Calculated properties

[PET-OMat-S (machine-learned potential)] ZrNiSi4 (R-3m): single-crystal elastic constant C44 = 75.46 GPa, VRH Poisson's ratio = 0.279, polycrystalline longitudinal sound velocity = 6.703 km/s, polycrystalline shear wave velocity = 3.713 km/s, θ_D^el = 489.9 K
[PET-OMat-S (machine-learned potential)] AlIrHfBa (F-43m, #216): atomic volume = 21 Å^3/atom
[r²SCAN] Sc2PBi (P63/mmc, #194), under biaxial strain of +0.5% in the (11-20) plane: atomic volume = 23 Å^3/atom
[BEEF-vdW] CuTa5 (C2/m, #12): average DOS within approximately ±0.2 eV of the Fermi level = 0.869 states/eV per atom
[MACE-MPA-0 (machine-learned potential)] ordered Sn0.375Si0.625 (R3m, #160), P = 2 GPa (remark: without LO-TO splitting): highest-frequency Γ mode without LO–TO splitting = 415 cm^-1
[HSE03] GaZnCoIr (F-43m, #216): average DOS within approximately ±0.2 eV of the Fermi level = 0.253 states/eV per atom, mean Fermi speed = 8.769 10⁵ m/s
[PBEsol] GaZn2AuLa (F222, #22): average DOS within approximately ±0.4 eV of the Fermi level = 0.618 states/eV per atom, highest phonon frequency at q = 0 for the cell used in the calculation = 231.6 cm^-1
[r²SCAN] CuPdCd2P2 (P-6m2, #187): atomic volume = 18 Å^3/atom
[PBEsol] cubic CaSiO3 perovskite (Pm-3m), +4.5% biaxial strain in the (110) plane (remark: without LO-TO splitting): highest-frequency Γ mode without LO–TO splitting = 691 cm^-1
[rev-vdW-DF2] Ag2BaSi2 (I4/mmm, #139) (remark: without LO-TO splitting): highest-frequency Γ mode without LO–TO splitting = 343 cm^-1
[rSCAN] Ca6SnO8 (Fm-3m) (remark: doubtful: it includes the strain energy of another functional's geometry): enthalpy of formation = -3.0 eV per atom
[SCAN] InIrTaLi (F-43m, #216): calculated minimum direct band gap = 1.608 eV
[MACE-MPA-0 (machine-learned potential)] ZrCdAg2O4 (I-4, #82): enthalpy of formation = -1.5 eV per atom
[r²SCAN] Au2Ca2AsP (P3m1, #156) (remark: doubtful): G_Hill = 35.99 GPa, E_Hill = 92.77 GPa, single-crystal elastic constant C11 = 168.9 GPa, single-crystal elastic constant C12 = 87.87 GPa, single-crystal elastic constant C13 = 28.29 GPa, single-crystal elastic constant C33 = 90.46 GPa
[HSE06] HfTi2SiO8 (Cmm2), at 1.5 GPa: calculated E_gap = 3.4 eV
[r²SCAN] zinc-blende ZnSe (F-43m, #216): average κ_L at 300 K = 19.63 W/mK, direction-averaged lattice contribution to the thermal conductivity at 300 K with every element isotopically pure = 20.91 W/mK; vs measured: thermal conductivity 19 W/(m K) (300 K)
[WC] SnCd2Se2S2 (Fmm2, #42) (remark: doubtful: it includes the strain energy of another functional's geometry): enthalpy of formation = -0.5 eV per atom
[PBEsol] VNb2HfC4 (I4/mmm, #139): average DOS within approximately ±0.2 eV of the Fermi level = 0.394 states/eV per atom, G_Hill = 204.3 GPa, E_Hill = 498.7 GPa, single-crystal elastic constant C11 = 644.0 GPa, single-crystal elastic constant C12 = 119.9 GPa, single-crystal elastic constant C13 = 122.0 GPa
[HSE06] MgLu2 (P63/mmc, #194), keeping the Lu2In lattice: average DOS within approximately ±0.2 eV of the Fermi level = 0.776 states/eV per atom
[r²SCAN] CsLiMgS2 (I-4m2): atomic volume = 25 Å^3/atom
[PBEsol] Rb2TeSOF4 (Cm, #8): m_e* = 0.89 m_0
[optPBE-vdW] AgCuLu4La2 (I4mm, #107): atomic volume = 28 Å^3/atom
[HSE06+D3(BJ)] CdI2-type HfS2, P = 1 GPa (remark: without LO-TO splitting): highest-frequency Γ mode without LO–TO splitting = 353 cm^-1; vs measured: HfS2 (1T, P-3m1) at ambient pressure: highest zone-centre phonon 340.2 cm⁻¹ (300 K, Raman scattering)
[LDA] Zn3HgMgSe5 (R3m, #160): enthalpy of formation = -0.7 eV per atom